DFT results

When tetragonal strontium titanium oxide (SrTiO3) (P4mm) (pressurized to 10 GPa) is calculated with PBE+SOC, the volume is 11.6 Å3/atom. As measured, SrTiO3 (Pm-3m) at ambient pressure has a volume of 11.85 Å³/atom (diffraction).
When hexagonal chromium mononitride (CrN) (P-6m2) (+1.2% (11-20) biaxial strain) is calculated with AM05, the volume is 7.9 Å3/atom. In the lab, unstrained CrN (Fm-3m) shows a volume of 8.92 Å³/atom (diffraction).
We ran PET-OMAD-S (machine-learned potential) on CdZn4S5 (R3m) (-1.2% biaxial strain in the (0001) plane) and found that its volume is 19.9 Å3/atom.
We ran DFT (PBE) on tetragonal ordered Nb0.5Ta0.5Ge (P4/mmm) and found that its volume is 18.2 Å3/atom.
When tetragonal nickel (Ni) (I4/mmm) is calculated with AM05, the volume is 10.4 Å3/atom. When Ni (Fm-3m) is measured, the volume is 10.94 Å³/atom (diffraction).
We ran DFT (PBE) on rhombohedral ordered Mg0.625Zn0.375Se (R3m) and found that its volume is 20.6 Å3/atom.
We ran DFT (PBEsol) on hexagonal Zr9Nb (P-6m2) (pressurized to 10 GPa) and found that its volume is 20.1 Å3/atom.
When tetragonal PbZnO2 (P4/nmm) is calculated with rev-vdW-DF2, the volume is 18.1 Å3/atom.
We ran MACE-MPA-0 (machine-learned potential) on 3R-YCuO2 and found that its volume is 15.9 Å3/atom.
When orthorhombic ordered W0.5Mo0.5S2 (Pmma) (pressurized to 1 GPa) is calculated with PBE+D3(BJ), the volume is 17.1 Å3/atom.
We ran rev-vdW-DF2 on Cr2OSI2 (Pmm2) (at 3 GPa) and found that its volume is 21.2 Å3/atom.
When rhombohedral Li2TaVO6 (R-3) is calculated with DFT (PBE), the volume is 10.1 Å3/atom.
We ran DFT-LDA on hexagonal FeBN2 (P-6m2) (remark: doubtful: it relaxed to a cell whose proportions differ from the given one's by over 8%) and found that its volume is 9.8 Å3/atom.
When monoclinic Ga2Al2P3As (Cm) (uniaxial strain ε = +1.5% along [001]) is calculated with PET-OMAD-S (machine-learned potential), the volume is 21.0 Å3/atom.
We ran vdW-DF-C09 on orthorhombic LaHfPt2 (Amm2) and found that its volume is 21.0 Å3/atom.
We ran PET-OMat-S (machine-learned potential) on rocksalt yttrium monobismuthide (Fm-3m) and found that its volume is 31.9 Å3/atom.